C3H5N5O6 (P-1): calculated and measured properties

Volume: calculated: r2SCAN+rVV10 9.39 Å³/atom | expt.: 9.84 Å³/atom (173 K, diffraction)